At the r2SCAN+SOC level, MgYCu4 (space group F-43m) shows a near-Fermi-level density of states (DOS, window half-width ≈ 0.4 eV) of 0.429 states/eV per atom.
At the DFT (r2SCAN) level, a (11-20) film of ScPdSi (about 11 Å thick (on the ordered crystal's own axes), with Au for the outermost Pd) shows an electron work function of 4.52 eV.
At the DFT (r2SCAN) level, Mo(V) in L12 VPd3 (11.1% Mo substitution) shows a cell spin magnetic moment of 13.34 Bohr magnetons and a highest spin magnetic moment among all atomic sites of 1.920 Bohr magnetons.
According to HSE12, the (010) surface of orthorhombic Ca2PF (space group Pmmn) (10.6 Å thick) has a calculated smallest direct gap of 0.667 eV.
At the BEEF-vdW level, Cu substituting for W in hexagonal WO3 (space group P6/mmm) (11.1% Cu) (remark: doubtful: the moment doesn't fit the electron count, so bands are partly filled on this k-mesh) shows a cell spin magnetic moment of 3.89 Bohr magnetons and a highest spin magnetic moment among all atomic sites of 0.967 Bohr magnetons.
According to DFT (r2SCAN), Pd substituting for Ti in L12 TiAl3 (space group Pm-3m) (1 in 8) has a near-Fermi-level density of states (DOS, window half-width ≈ 0.4 eV) of 0.438 states/eV per atom.
Measurements on SnS2 (P-3m1) find a band gap of 2.34 eV (indirect absorption edge at 5-300 K). At the GW (G0W0@PBEsol) level, tetragonal tin disulfide (space group I-42d) shows a calculated electronic band gap of 3.17 eV.
At the DFT (r2SCAN) level, TiRh2 (space group Pnma) shows a unit-cell parameter a of 5.280 angstrom, a b-axis length of 4.133 angstrom, a unit-cell parameter c of 7.828 angstrom, a calculated density of 9.862 g/cm3, a mean nearest-neighbour distance of 2.557 angstrom and a minimum interatomic distance of 2.554 angstrom.
At the mTASK level, orthorhombic InGa2YSc2N6 (space group Amm2) shows a calculated electronic band gap of 0.73 eV.
At the rVV10 level, a neutral Se vacancy (site 6 of 9) in Pt5Se9Te (space group P3m1) (60-atom cell, from the pure elements) shows an E_form of 1.78 eV.
According to DFT (r2SCAN), trigonal Rh7Ni2 (space group P-31m) has a near-Fermi-level density of states (DOS, window half-width ≈ 0.4 eV) of 1.314 states/eV per atom, a degree of spin polarisation around E_F of -2.11 % and a highest spin magnetic moment among all atomic sites of 0.934 Bohr magnetons.
At the DFT (r2SCAN) level, the (11-20) surface of rhombohedral Mo2Ru5 (space group R-3m) (5.4 Å thick) shows a mean nearest-neighbour distance of 2.552 angstrom, a slab thickness d between the centres of the outermost atoms of 3.733 angstrom and a minimum interatomic distance of 2.499 angstrom.